Computed values

- ZnCd2Hg3S3Te3 [Cm], +1% biaxial strain in the (001) plane: LDA average volume per atom 28.2 Å³ per atom
- YAuO3 [R32, no. 155]: PBEsol average volume per atom 13.7 Å³ per atom
- Pb4S3Se [C2/m]: SevenNet-l3i5 (machine-learned potential) average volume per atom 27.8 Å³ per atom
- InLi3Se2 [Cmme, no. 67]: PBEsol average volume per atom 29.2 Å³ per atom
- W2SSe3 [Pmn2_1, no. 31], (001) in-plane biaxial strain of -2.25%: GFN1-xTB (tight binding) average volume per atom 17.6 Å³ per atom
- SrPbTi2O6 [P4/mmm]: PBE average volume per atom 12.4 Å³ per atom
- Pd2Ni2GeSi3 [Pm, no. 6], (001) in-plane biaxial strain of -1.5%: PBEsol average volume per atom 13.4 Å³ per atom
- parkerite-type Pd3Bi2Se2, (010) in-plane biaxial strain of +2%: PBEsol average volume per atom 21.8 Å³ per atom
- Cs4CaNi3F12 [R-3m, no. 166]: PBE+U average volume per atom 17.5 Å³ per atom
- 1T-TiSe2 [P-3m1]: LDA average volume per atom 19.7 Å³ per atom [experimental value: volume 21.80 Å³/atom (diffraction)]
- BaSr2Ti2SnO9 [P3m1, no. 156], (11-20) in-plane biaxial strain of +1%: PET-OMat-S (machine-learned potential) average volume per atom 13.3 Å³ per atom
- Pb2NiN2 [I4/mmm, no. 139]: MACE-MPA-0 (machine-learned potential) average volume per atom 16.8 Å³ per atom
- germanium-I, under 1.5 GPa pressure: LDA average volume per atom 21.9 Å³ per atom [experimental value: Ge (Fd-3m) at ambient pressure: volume 22.64 Å³/atom (298 K, diffraction)]
- TaNb2VC2 [Cm, no. 8]: PET-OMAD-S (machine-learned potential) average volume per atom 13.0 Å³ per atom
- Mo2SSe2Te [P2_1/m, no. 11], (001) in-plane biaxial strain of +1.2%: r²SCAN+D3(BJ) average volume per atom 21.9 Å³ per atom
- SrSnPb2 [P4/mmm, no. 123], under 0.5 GPa pressure: PBE average volume per atom 30.8 Å³ per atom
- wurtzite AlAs [P63mc], -3.6% uniaxial strain along [11-20]: RPBE average volume per atom 23.5 Å³ per atom [experimental value: unstrained AlAs (F-43m): volume 22.67 Å³/atom (diffraction)]
- Sn2GeSi [R3m, no. 160]: r²SCAN+D3(BJ) average volume per atom 27.9 Å³ per atom
- cobalt(II) telluride [P6_3/mmc, no. 194]: r2SCAN average volume per atom 17.2 Å³ per atom
- SbGaNP [Pm], -0.75% uniaxial strain along [001]: MACE-MPA-0 (machine-learned potential) average volume per atom 18.8 Å³ per atom
- Ta6BSi2 [P-62m, no. 189]: PET-OMat-S (machine-learned potential) average volume per atom 15.5 Å³ per atom
- TaNbS5 [Pmn2_1, no. 31]: SevenNet-l3i5 (machine-learned potential) (remark: doubtful: it relaxed to a cell whose proportions differ from the given one's by over 8%) average volume per atom 33.4 Å³ per atom
- Cs2FBr [R-3m, no. 166]: r2SCAN average volume per atom 36.3 Å³ per atom
- TaMoS4 [Cm, no. 8], (100) in-plane biaxial strain of +0.75%: LDA average volume per atom 17.3 Å³ per atom